Simulation summary

r²SCAN+D3(BJ) predicts that triclinic C₄H₁₆B₅NO₁₁ (P1) (remark: doubtful: the cell isn't fully relaxed) has a V/N of 9.1 Å³/atom. Measurements on C4H16B5NO11 (P1) find a volume of 9.50 Å³/atom (120 K, diffraction). TM predicts that cubic Ba₂PtNiS₆ (Fm3̄m) (pressure: 1 GPa) has a V/N of 20.7 Å³/atom. r²SCAN gives rhombohedral SnHg₂ZnTe₄ (R3m) a V/N of 36.1 Å³/atom. r²SCAN predicts that tetragonal LaZnAl₂Ga (I4mm) has a V/N of 19.9 Å³/atom. LAK predicts that cubic LiMgPtBi (F4̄3m) has a V/N of 19.1 Å³/atom. rVV10 predicts that triclinic C₁₀H₁₅N₃O₈ (P1) has a V/N of 8.5 Å³/atom. Experimentally, C10H15N3O8 (P1) has a volume of 8.78 Å³/atom (291 K, diffraction). PBEsol gives monoclinic La₃Ru₂Ge₃ (C2/m) ((010) biaxial strain, ε = +1%) a V/N of 22.8 Å³/atom. PET-MAD-S 1.6+D3(BJ) (machine-learned potential) predicts that SbGaCl6 (C2) has a V/N of 26.2 Å³/atom. In experiments on SbGaCl6 (P21/c), the volume is 29.48 Å³/atom (diffraction). PBEsol predicts that LiCaBN2 (I-4m2) has a V/N of 15.9 Å³/atom. PBEsol gives La2Pt (R-3m) a V/N of 30.2 Å³/atom. GAM gives 84R-carborundum a V/N of 10.2 Å³/atom. Experimentally, it has a volume of 10.36 Å³/atom (diffraction). GFN1-xTB (tight binding) gives cubic Pb₃ZnTe₄ (P4̄3m) a V/N of 40.1 Å³/atom.